DFT results

Crystal, Space group, Case, Functional, Remark, Atomic volume [Å3/atom], experiment
tetragonal Mg4Sb2O, I4/mmm, -, TPSS, -, 19.6, -
triclinic Nb3VO10, P1, -, PBEsol, -, 21.5, -
trigonal Ba2BO3Br, P321, -, r2SCAN, -, 25.0, -
trigonal ordered CaAuAs0.5P0.5, P3m1, -, HSE06, doubtful, 21.7, -
chalcopyrite AgInSe2, -, +1.5% biaxial strain in the (110) plane, PBEsol, -, 27.7, unstrained AgInSe2 (I-42d): volume = 27.00 Å³/atom (diffraction)
tetragonal CaRu2Ge2, I4/mmm, -, LAK, -, 18.7, -
tetragonal AgCu2Al, I4/mmm, -, EAM (force field), -, 14.8, -
MgHg3Zn2S2Se4, P1, -, HSE06, -, 25.4, -
orthorhombic Cs3TaO2S2, Imm2, -, PBEsol+U, -, 34.4, -
orthorhombic IrAl5, Pmmm, +1.6% biaxial strain in the (010) plane, PBEsol, -, 15.2, -
tetragonal ordered Ba0.5Ca1.5Zn, P4mm, -, BLYP, -, 33.0, -
Mg4HgZnO6, C2/m, -, r²SCAN+D3(BJ)-ATM, -, 10.2, -